| compound | space group | case | measured | theory | remark | result |
|---|---|---|---|---|---|---|
| manganese aluminum | Cmcm | - | - | DFT-LDA | - | magnetic moment 1.19 μB per atom |
| LaInF6 | Fm-3m | +2% biaxial strain in the (001) plane | - | r2SCAN+D4 | - | lowest optical phonon at the zone centre (negative if imaginary) 46.96 cm⁻¹; mean electronic relative permittivity 1.951; long-wavelength refractive index (mean over directions) 1.397; birefringence (extraordinary less ordinary index) -0.001 |
| B₂NP | Pmn2₁ | ε_[010] = -0.75%, uniaxial | - | HSE | - | calculated smallest direct gap 1.738 eV |
| IrAgCu₃ | Cm | +3.6% equibiaxial strain in (001), other strain components zero | - | GGA-PBEsol | - | lowest optical phonon at the zone centre (negative if imaginary) 48.53 cm⁻¹ |
| Si4GeSn3 | P2 | - | - | r2SCAN+rVV10 | - | density of states within about 0.2 eV of the Fermi level 0.017 states/eV per atom |
| LiCaP | P6̄2m | - | - | optB88-vdW | - | formation energy -1.20 eV per atom |
| phosphorus trichloride | P1̄ | - | - | HSE06+D3(BJ) | - | volume 28.0 Å³ per atom |
| CoCuSn4 | P4/mmm | - | - | TPSS | doubtful: it includes the strain energy of another functional's geometry | formation energy -0.04 eV per atom |
| La₂PtCuZn₄ | Amm2 | - | - | HSE | - | volume 19.9 Å³ per atom |
| RbMg₄P₂As | P4/mmm | uniaxial strain ∥ [100]: +3.6%, transverse dimensions constant | - | PET-OMat-S+D3(BJ) (machine-learned potential) | - | energy relative to the unstrained cell 8.413 meV/atom; uniaxial stress, positive in tension 3.062 GPa |
| K₂CdZnP₂ | P6̄m2 | - | - | N12-SX | - | calculated smallest direct gap 1.056 eV |
| Ba₂RuZnN | P4/mmm | - | - | GGA-PBEsol | - | lowest optical phonon at the zone centre (negative if imaginary) 10.49 cm⁻¹ |
| Li₇TaO₆ | R3 | ε_[0001] = -1.2%, uniaxial | - | r²SCAN | - | energy relative to the unstrained cell 0.651 meV/atom; uniaxial stress, positive in tension -1.895 GPa |
| beta1-Cu₃Al | Fm3̄m | +2% equibiaxial strain in (111), other strain components zero | - | EAM (force field) | without LO-TO splitting | highest zone-center phonon 254 cm⁻¹ |
| LiSrSb | P4/nmm | - | - | DFT-LDA | - | bulk modulus 39 GPa |
| HfSnO₄ | Cmmm | under biaxial strain of -1.5% in the (001) plane | - | MVS | - | calculated smallest direct gap 3.486 eV |
| CoCu₂Al | Pmmm | - | - | SevenNet-l3i5 (machine-learned potential) | - | volume 11.9 Å³ per atom |
| ZrSe₂Cl₂ | C2/m | - | - | r2SCAN+D3(BJ) | doubtful | hole mass (harmonic mean over directions) 1.109 m_e |
| La2CCl2 | P-3m1 | on the lattice of Gd2CCl2 | - | rVV10 | - | mean distance to the nearest neighbour 2.741 Å; mean distance from the La site to its 6 nearest neighbours 2.763 Å |
| phosphonium bromide | P4/nmm | - | - | DFT-LDA | without LO-TO splitting | highest zone-center phonon 2296 cm⁻¹ |
| RbPdO₆Br | P312 | - | - | GGA-PBEsol | - | static dielectric constant 8.6 |
| Mg₂Sn₂Se₃Te | Cm | under biaxial strain of -3% in the (100) plane | - | CAM-B3LYP | - | calculated band gap 2.53 eV |
| In₄HfO₈ | C2/m | - | - | MACE-MPA-0 (machine-learned potential) | - | lowest optical phonon at the zone centre (negative if imaginary) 58.80 cm⁻¹ |
| magnesium tungsten oxide | Cmcm | - | MgWO4 (P2/c): optical gap 4.17 eV (at an unstated temperature, by ultraviolet–visible spectroscopy, on a sample made by solid-state reaction) | HSE | - | calculated band gap 6.33 eV |
| Nb₆CN₅ | R32 | - | - | r²SCAN | - | calculated band gap 0.00 eV |
| TlGa₃Al₂Sb₆ | P3m1 | - | - | r²SCAN | without LO-TO splitting | highest zone-center phonon 322 cm⁻¹ |
| Ag₃BiSe₄ | C2/m | - | - | GGA-PBEsol | - | density of states within about 0.2 eV of the Fermi level 0.385 states/eV per atom |
| A15 Cr₃Ge | - | - | - | r²SCAN | - | lowest optical phonon at the zone centre (negative if imaginary) 159.6 cm⁻¹ |
| Ta2PtAl3 | P3m1 | - | - | GGA-PBEsol | - | formation energy -0.24 eV per atom |
| Ge5Se4Te | I4/mmm | - | - | PET-MAD-S 1.6 (machine-learned potential) | - | lowest optical phonon at the zone centre (negative if imaginary) -113.4 cm⁻¹ |
| CuSiAsSe | R3m | - | - | SevenNet-l3i5 (machine-learned potential) | - | formation energy -0.15 eV per atom |
| Li6NCl3 | P-3m1 | - | - | GGA-PBEsol | - | electron effective mass 0.47 electron masses |